First-principles data

When PbZnSTe [R3m, rhombohedral] is calculated with PET-OMAD-S (machine-learned potential) (remark: without LO-TO splitting), the highest-frequency Γ mode without LO–TO splitting is 187 cm^-1.

We ran PBEsol on IrRhO4 [Cmmm, orthorhombic] (at 4 gigapascals) (remark: without LO-TO splitting) and found that its highest-frequency Γ mode without LO–TO splitting is 771 cm^-1.

When 2H-gold (biaxially strained by -1.6% in the (11-20) plane) is calculated with EAM (force field) (remark: without LO-TO splitting), the highest-frequency Γ mode without LO–TO splitting is 139 cm^-1.

When unstrained ZnS (F-43m) is measured, the highest zone-centre phonon is 277 cm⁻¹ (Raman scattering at room temperature). When cubic zinc sulphide (-2.4% [110] uniaxial strain) is calculated with PBE (remark: without LO-TO splitting), the highest-frequency Γ mode without LO–TO splitting is 268 cm^-1.

When BiBa2ScO6 [P4/mmm, tetragonal] is calculated with MACE-MPA-0 (machine-learned potential) (remark: without LO-TO splitting), the highest-frequency Γ mode without LO–TO splitting is 567 cm^-1.

When unstrained NaO (P-62m) is measured, the highest zone-centre phonon is 794 cm⁻¹ (powder, Raman). We ran PBE on sodium peroxide (NaO) [P-62m, hexagonal] (biaxially strained by -2.4% in the (11-20) plane) (remark: without LO-TO splitting) and found that its highest-frequency Γ mode without LO–TO splitting is 847 cm^-1.

When TaSrSbO6 [F-43m, cubic] is calculated with PBEsol (remark: without LO-TO splitting), the highest-frequency Γ mode without LO–TO splitting is 930 cm^-1.

We ran PBEsol on AlGa2As3 [Imm2, orthorhombic] (+1.6% (001) biaxial strain, out-of-plane dimension fixed) (remark: without LO-TO splitting) and found that its highest-frequency Γ mode without LO–TO splitting is 341 cm^-1.

We ran rigid-ion Morse (force field) on ZrGeSi2O8 [Imm2, orthorhombic] (remark: without LO-TO splitting) and found that its highest-frequency Γ mode without LO–TO splitting is 1086 cm^-1.

When HgCdSSe [P3m1, trigonal] is calculated with RPBE (remark: without LO-TO splitting), the highest-frequency Γ mode without LO–TO splitting is 233 cm^-1.

We ran PBEsol on ordered AlSb0.25As0.75 [P-43m, cubic] (biaxially strained by +1.5% in the (001) plane) (remark: without LO-TO splitting) and found that its highest-frequency Γ mode without LO–TO splitting is 382 cm^-1.

When HgCdPCl [Pmm2, orthorhombic] (biaxially strained by -2.4% in the (010) plane) is calculated with PBE (remark: without LO-TO splitting), the highest-frequency Γ mode without LO–TO splitting is 361 cm^-1.

Measurements on C (P63/mmc) find a highest zone-centre phonon of 1588 cm⁻¹ (hexagonal graphite, 298 K, E1u mode, infrared-active, infrared reflectance). When hexagonal graphite (carbon) is calculated with r²SCAN+rVV10 (remark: without LO-TO splitting), the highest-frequency Γ mode without LO–TO splitting is 1605 cm^-1.

We ran PET-MAD-S 1.6 (machine-learned potential) on Al4In2NAs5 [P3m1, trigonal] (remark: without LO-TO splitting) and found that its highest-frequency Γ mode without LO–TO splitting is 711 cm^-1.

We ran MACE-MPA-0 (machine-learned potential) on Ga2BiLaO6 [R32, rhombohedral] (remark: without LO-TO splitting) and found that its highest-frequency Γ mode without LO–TO splitting is 632 cm^-1.

As measured, CuSe (hexagonal CuSe, P63/mmc) has a highest zone-centre phonon of 262 cm⁻¹ (powder, micro-Raman spectroscopy). When CuSe [F-43m] is calculated with PBEsol (remark: without LO-TO splitting), the highest-frequency Γ mode without LO–TO splitting is 216 cm^-1.

When indium oxybromide (InOBr) [Pmmn, orthorhombic] (+1.5% [010] uniaxial strain) is calculated with vdW-DF-cx (remark: without LO-TO splitting), the highest-frequency Γ mode without LO–TO splitting is 575 cm^-1.

When ZnCuO2 [P3m1, trigonal] is calculated with MACE-MPA-0 (machine-learned potential) (remark: without LO-TO splitting), the highest-frequency Γ mode without LO–TO splitting is 472 cm^-1.

We ran PBEsol on TiHfPb2O6 [Pmm2, orthorhombic] (remark: without LO-TO splitting) and found that its highest-frequency Γ mode without LO–TO splitting is 721 cm^-1.

When AlGa2P2As [I-4m2, tetragonal] is calculated with MACE-MPA-0 (machine-learned potential) (remark: without LO-TO splitting), the highest-frequency Γ mode without LO–TO splitting is 411 cm^-1.

When ZrBeSi [P63/mmc] (+0.75% biaxial strain in the (10-10) plane) is calculated with r2SCAN (remark: without LO-TO splitting), the highest-frequency Γ mode without LO–TO splitting is 674 cm^-1.

We ran MACE-MPA-0 (machine-learned potential) on L10 ZnPd (+1% [100] uniaxial strain) (remark: without LO-TO splitting) and found that its highest-frequency Γ mode without LO–TO splitting is 174 cm^-1.

We ran PBE on AlBNP [P3m1, trigonal] (at 5 gigapascals) (remark: without LO-TO splitting) and found that its highest-frequency Γ mode without LO–TO splitting is 854 cm^-1.

We ran PET-MAD-S 1.6 (machine-learned potential) on LiNa5S6 [Amm2, orthorhombic] (remark: without LO-TO splitting) and found that its highest-frequency Γ mode without LO–TO splitting is 488 cm^-1.

Experimentally, unstrained GaAs (F-43m) has a highest zone-centre phonon of 269.1 cm⁻¹ (polycrystal, 295 K, micro-Raman). We ran PET-OMAD-S (machine-learned potential) on zinc-blende gallium arsenide (-1.5% [111] uniaxial strain) (remark: without LO-TO splitting) and found that its highest-frequency Γ mode without LO–TO splitting is 262 cm^-1.

We ran PET-OMat-S (machine-learned potential) on ordered CdS0.5Te0.5 [P3m1, trigonal] (remark: without LO-TO splitting) and found that its highest-frequency Γ mode without LO–TO splitting is 240 cm^-1.

When PtNa2 [P6_3/mmc, hexagonal] is calculated with PBE (remark: without LO-TO splitting), the highest-frequency Γ mode without LO–TO splitting is 218 cm^-1.

Experiment gives HfO2 (P21/c) a highest zone-centre phonon of 773 cm⁻¹ (Raman scattering). When monoclinic hafnia is calculated with PBE (remark: without LO-TO splitting), the highest-frequency Γ mode without LO–TO splitting is 751 cm^-1.

We ran PBEsol on Sn2TiSiO8 [P-1, triclinic] (remark: without LO-TO splitting) and found that its highest-frequency Γ mode without LO–TO splitting is 787 cm^-1.

When B1 zirconium nitride is calculated with PBE (remark: without LO-TO splitting), the highest-frequency Γ mode without LO–TO splitting is 481 cm^-1.

We ran Stillinger-Weber (force field) on Cd6SSe2Te3 [P3m1] (remark: without LO-TO splitting) and found that its highest-frequency Γ mode without LO–TO splitting is 340 cm^-1.

We ran PBEsol on lutetium scandate (LuScO3) [R3m, rhombohedral] (-1.5% [0001] uniaxial strain) (remark: without LO-TO splitting) and found that its highest-frequency Γ mode without LO–TO splitting is 637 cm^-1.